Calculated properties

We ran MACE-MPA-0 (machine-learned potential) on YbMg2 (P63/mmc) and found that its enthalpy of formation is -0.09 eV/atom. In the lab, it shows a formation enthalpy of -40.49 kJ/mol (high-temperature drop calorimetry).

We ran PBE+D3(BJ) on Te (Pm-3m) and found that its bulk elastic modulus is 57 GPa. In the lab, Te (P3121) shows a bulk modulus of 23 GPa (measurement temperature between 1 and 300 K).

We ran r²SCAN on V4CN3 (P3m1) and found that its computed band gap is 0.00 eV.

When CdSnSeTe (Pmm2) is calculated with PET-OMat-S (machine-learned potential), the Hill shear modulus is 13.16 GPa and the Young's modulus E in the Hill approximation is 33.38 GPa.

When WMoNi5Ir (Amm2) is calculated with SCAN (remark: doubtful: it includes the strain energy of another functional's geometry), the enthalpy of formation is -0.09 eV/atom.

When RbAu4In6 (P-6m2) is calculated with vdW-DF (remark: doubtful: it includes the strain energy of another functional's geometry), the enthalpy of formation is -0.19 eV/atom.

When rock-salt ZrC (Fm-3m) is calculated with revPBE, the cell volume per atom is 13.2 Å3/atom. Measurements on it find a volume of 12.98 Å³/atom (298 K, diffraction).

We ran SevenNet-0 (machine-learned potential) on Sr2Ca2Sb2O (Imm2) and found that its lowest zone-centre optic mode frequency (negative when imaginary) is 48.89 cm-1.

When LiGaS2 (lithium thiogallate) (R3m) is calculated with revPBE+D3(BJ), the cell volume per atom is 19.0 Å3/atom. In the lab, LiGaS2 (Pna21) shows a volume of 19.90 Å³/atom (diffraction).

We ran DFT-LDA on MgAuP (P-62m) and found that its cell volume per atom is 16.8 Å3/atom.

We ran r2SCAN+rVV10 on Ru5Rh (C2/m) ((001)-plane biaxial strain: +0.8%) and found that its average DOS within approximately ±0.2 eV of the Fermi level is 1.039 states/eV per atom.

We ran DFT-LDA on CuCdGe2O6 (R3) (remark: doubtful: the run may have ended in a false, metastable or unconverged electronic or spin state) and found that its average DOS within approximately ±0.2 eV of the Fermi level is 0.592 states/eV per atom and its max. atomic spin moment ms is 0.000 μ_B.

When Ba4MnNbO8 (Cmmm) is calculated with r²SCAN, the max. atomic spin moment ms is 3.750 μ_B.

When W2Mo (P-3m1) (+1.5% equibiaxial strain in (0001), other strain components zero) is calculated with GGA-PBEsol, the lowest zone-centre optic mode frequency (negative when imaginary) is 151.9 cm-1.

When Sb2Te (P4/nmm) is calculated with PBE+D3(BJ), the average DOS within approximately ±0.2 eV of the Fermi level is 0.501 states/eV per atom.

We ran PBE+D3(BJ) on ordered InGa0.5Al0.5O3 (P-6m2) (+3.6% equibiaxial strain in (0001), other strain components zero) and found that its computed minimum direct band gap is 1.353 eV.

When ZnSiN2 (P3m1) is calculated with GGA-PBEsol, the computed band gap is 0.78 eV.

When Zn4S3Te (Cm) is calculated with Stillinger-Weber (force field), the cell volume per atom is 22.2 Å3/atom.

We ran PET-MAD-S 1.6 (machine-learned potential) on ordered Li2TiSi0.5Ge0.5O5 (P-4m2) ((001)-plane biaxial strain: +2.4%) and found that its strain-induced change in total energy is 6.922 meV atom⁻¹ and its half-trace of the in-plane stress tensor (compression negative) is 4.362 GPa.

When Pb2SnTiO6 (Fm-3m) is calculated with r2SCAN+SOC, the cell volume per atom is 12.8 Å3/atom.

We ran r²SCAN on CuCrTiS4 (Imma) (+1% biaxial strain in the (100) plane, other dimensions held) and found that its mean NN distance is 2.321 Å, its minimum first-shell distance around Cu is 2.273 Å and its largest Cu–ligand distance in the first coordination shell is 2.281 Å.

We ran MACE-MPA-0 (machine-learned potential) on rocksalt yttrium antimonide (remark: without LO-TO splitting) and found that its highest optical phonon frequency at Γ is 145 cm-1.

We ran PET-OMat-S (machine-learned potential) on LaRhGe3 (I4mm) and found that its enthalpy of formation is -0.76 eV/atom.

We ran GGA-PBEsol on ordered Hg0.25Zn0.75S0.75Te0.25 (Cm) (+0.75% axial strain in the [001] direction) and found that its cell volume per atom is 22.7 Å3/atom.